Calculated properties

Within PET-MAD-S 1.6 (machine-learned potential), trigonal ordered In0.25Al0.75N (#156) ((0001) biaxial strain, ε∥ = +2%, ε⊥ = 0) is found to have a strain energy of 12.40 meV per atom and an average in-plane stress (tensile positive) of 8.216 GPa.

As measured, Mn (I-43m) at ambient pressure has a volume of 12.21 Å³/atom (298 K, diffraction). orthorhombic Mn (#69) (under 10 GPa) was studied in MEAM (force field), where its average volume per atom equals 11.7 Å³/atom.

When unstrained Ce2BiO2 (I4/mmm) is measured, the volume is 22.35 Å³/atom (diffraction). Within DFT-PBEsol, Ce2BiO2 (I4/mmm) (-1.5% biaxial strain in the (100) plane) is found to have an average volume per atom of 19.8 Å³/atom.

Within rev-vdW-DF2, monoclinic Cu7GeO8 (#8) is found to have a crystal density of 6.051 g/cm³, an average nearest-neighbor distance of 1.945 angstrom, a lattice constant a of 5.607 angstrom, a length of lattice vector b of 3.821 angstrom, a c lattice constant of 16.75 angstrom and an interaxial angle β in the conventional cell of 99.26 deg.